| Formula | Symmetry | System | Functional | Remark | Result | lab value |
|---|---|---|---|---|---|---|
| Ge | P43212, tetragonal | under biaxial strain of +3% in the (100) plane, other dimensions fixed | HSE | doubtful: the k-mesh, or the interpolation on it, may be too coarse | optical absorption threshold at 10 per micron 1.566 eV | - |
| CuPtF4 | Immm, orthorhombic | uniaxially strained by +1.5% along [100] | r²SCAN | - | magnetization M 0.1 μB/atom | - |
| SnCu2 | P63/mmc, hexagonal | - | HSE | - | calculated E_g 0.0 eV | - |
| CuAgHgSiSe2Te2 | C2 | - | HSE | - | mean distance d_avg of the 4 nearest atoms from the Hg site 2.816 Å | - |
| C3H5NTe2 | P-1, triclinic | under an applied pressure of 2 GPa | r2SCAN+D3(BJ) | doubtful | electron band mass 0.96 mₑ | - |
| CuZnAs | P63mc | -4.5% biaxial strain in the (11-20) plane | LDA | - | DOS within ~0.2 eV of E_F 0.065 states/eV per atom | - |
| Sc3HfBe8 | Fmmm, orthorhombic | - | PET-MAD-S 1.6 (machine-learned potential) | - | frequency of the lowest Γ-point optical mode (negative values denote imaginary frequencies) -205.9 cm^-1 | - |
| BaMn2As2O | P4/mmm | spins parallel | MS-B86bl | - | magnetization M 1.2 μB/atom | - |
| Zn2GeO4 | R-3 | -3% uniaxial strain along [0001], other dimensions held | r²SCAN | - | strain energy 8.646 meV atom⁻¹; σ_uniaxial (tensile > 0) -7.027 GPa | - |
| PdNi2Ir4Fe | Pm, monoclinic | - | GGA-PBEsol | - | V/N 13 Å^3/atom | - |
| SnY3Mg2 | P-3m1, trigonal | -1.2% biaxial strain parallel to (0001) | HSE | - | calculated E_g 0.0 eV | - |
| ReSnS2Se2 | C2/m, monoclinic | - | HSE | doubtful: differences from other cells or methods may come from unequal k-meshes, smearings or other settings | largest atomic spin magnetic moment 2.014 Bohr magnetons | - |
| PdCoIr2Si2 | P3m1, trigonal | - | HISS | - | calculated E_g 0.0 eV | - |
| antiperovskite AlYb3C | Pm-3m, cubic | - | BEEF-vdW | - | V/N 25 Å^3/atom | - |
| AlScY2O6 | C2/m, monoclinic | - | GGA-PBEsol | - | K_0 181 GPa | - |
| Cd3ZnSSe3 | P3m1 | +1.5% uniaxial strain along [1-100] | GGA-PBEsol | - | V/N 26 Å^3/atom | - |
| defect chalcopyrite Ga2MnSe4 | - | parallel spins | GGA-PBEsol | - | largest atomic spin magnetic moment 4.161 Bohr magnetons | Ga2MnSe4 (I-4): ordered moment = 4.8 μB (for Mn, neutron powder diffraction at 4.2 and 3 K) |
| CuCoIrTi | F-43m, cubic | - | GGA-PBEsol | - | C12 216.3 GPa; C44 115.5 GPa; largest atomic spin magnetic moment 0.458 Bohr magnetons; isotropic Poisson ratio (VRH) 0.400 | - |
| C20H10N4S2 | P-1 | - | r2SCAN+D3(BJ) | - | V/N 11 Å^3/atom | - |
| Rb2GeBr3Cl2I | P1 | Cm order with 40% unlike pairs | PET-MAD-S 1.6 (machine-learned potential) | - | V/N 33 Å^3/atom | - |
| PdSe2 | P21/c | -2% biaxial strain in the (010) plane | optPBE-vdW | - | strain energy 5.846 meV atom⁻¹; ⟨σ_∥⟩ (tension positive) -2.012 GPa | - |
| Nb2SrBa3O9 | P-3m1, trigonal | uniaxially strained by +1.2% along [11-20] | GGA-PBEsol | - | V/N 16 Å^3/atom | unstrained Nb2SrBa3O9 (P63/mmc): volume = 16.33 Å³/atom (diffraction) |
| Zr4NO | I41md, tetragonal | - | MACE-MPA-0 (machine-learned potential) | - | E_form -1.5 eV/atom | - |
| Ge6SnSi3C6 | Pm | +2% biaxial strain in the (001) plane, other dimensions held | GGA-PBEsol | doubtful: the gap is so narrow that the bands may be inverted | direction-averaged hole mass m_h (harmonic mean) 0.450 mₑ | - |